* Ge2Sc2Te5 in P-3m1, trigonal, neutral Sc vacancy (V_Sc), 36-atom simulation cell: GGA-PBEsol (remark: doubtful: the moment doesn't fit the electron count, so bands are partly filled on this k-mesh) net spin magnetisation per cell 0.763 μB, maximum site-projected spin moment 0.071 μB
* filled skutterudite LaP12Ru4, Co at the Ru position (Co_Ru), 1 out of 8: r²SCAN (remark: doubtful) near-Fermi-level density of states (DOS, window half-width ≈ 0.4 eV) 0.171 states/eV per atom
* (1 1 1) Cr surface in Im-3m, cubic, 7.3 Å thick: r²SCAN average nearest-neighbour interatomic distance 2.282 Å, film thickness measured between the outermost atomic centers 6.037 Å, minimum atomic pair distance r_min 2.165 Å
* Br3In in C2/m, monoclinic: PET-MAD-S 1.6+D3(BJ) (machine-learned potential) V/N 31 Å³/atom; vs experiment: volume = 30.33 Å³/atom (diffraction)
* LaO3Sc in C2/m, monoclinic: MACE-MPA-0+D3(BJ) (machine-learned potential) highest Gamma-point phonon wavenumber of the calculated cell 601.0 cm-1
* Si3CGe2 in P3m1, (11-20) surface, 3.6 Å film: GGA-PBEsol surface energy γ 0.6 J/m2
* CoNi2Si6 in P-3m1, trigonal: GGA-PBEsol near-Fermi-level density of states (DOS, window half-width ≈ 0.4 eV) 0.209 states/eV per atom
* MoN2Ti3 in Imm2, orthorhombic: SevenNet-l3i5 (machine-learned potential) lowest zone-center optical phonon frequency (negative if imaginary) 137.4 cm-1
* W3AlC2 in P63/mmc: PET-OMAD-S (machine-learned potential) Hill shear modulus 87.38 GPa, Hill-averaged Young's modulus 233.3 GPa, stiffness matrix element C11 313.9 GPa, stiffness matrix element C12 161.2 GPa, stiffness matrix element C13 209.2 GPa, stiffness matrix element C33 360.7 GPa
* AlBIn6N2P6 in Imm2, orthorhombic: GGA-PBE compression modulus 79 GPa
* N4TaTi2W in P3m1, trigonal, C at the N position (C_N) (next to 3 Ti and 3 W), 1 out of 16: GGA-PBEsol lattice parameter a 2.880 Å, length of lattice vector c 11.10 Å, average distance from the dopant site to its 6 nearest neighbors 2.170 Å, relative change in volume per atom 0.356 %
* (0 1 0) CoNiSi2 surface in Pmn21, orthorhombic, 10.4 Å thick: r²SCAN near-Fermi-level density of states (DOS, window half-width ≈ 0.2 eV) 0.663 states/eV per atom
* (1 1 0) AsGa surface, 16.1 Å thick: rev-vdW-DF2 (remark: doubtful: it includes the strain energy of another functional's geometry) surface energy γ 0.7 J/m2; vs experiment: surface energy = 0.73 J/m² (single crystal, (110) face, indentation bend fracture)
* eta2-AlCu: GGA-PBE V/N 14 Å³/atom; vs experiment: volume = 14.03 Å³/atom (diffraction)
* TlGaPAs in P3m1, (11-20) surface, 4.1 Å film: GGA-PBEsol surface energy γ 0.3 J/m2
* CdZnSe2 in P3m1, (11-20) surface, 8.4 Å film: MACE-MPA-0 (machine-learned potential) surface energy γ 0.2 J/m2
* (1 0 0) Ge2IrPt surface in Pmn21, orthorhombic, 3.7 Å thick: r²SCAN workfunction 4.9 eV
* (11-20) Mg2S3Zn surface in P-3m1, trigonal, 3.6 Å thick: PBE+D3 electron affinity (EA) 3.5 eV
* La2CuAl7 in P4mm: LDA near-Fermi-level density of states (DOS, window half-width ≈ 0.4 eV) 0.403 states/eV per atom
* GePdTi in P31m, trigonal: GGA-PBE lattice parameter a 6.654 Å, length of lattice vector c 3.726 Å
* (0 1 0) GeSiW surface in Pmmn, orthorhombic, 12.1 Å thick: revPBE workfunction 4.3 eV
* AuGaTe2 in P3m1, trigonal: LDA near-Fermi-level density of states (DOS, window half-width ≈ 0.4 eV) 0.335 states/eV per atom
* MoSe2TaTe2 in P-6m2, hexagonal, neutral Mo on the Te site (Mo_Te), 24-atom simulation cell: rev-vdW-DF2 near-Fermi-level density of states (DOS, window half-width ≈ 0.4 eV) 0.336 states/eV per atom
* WMoSe3Te in Imm2, neutral W vacancy (next to 2 Se and 4 Te), 24-atom cell, from the pure elements: MACE-MPA-0+D3(BJ) (machine-learned potential) energy of formation 1.7 eV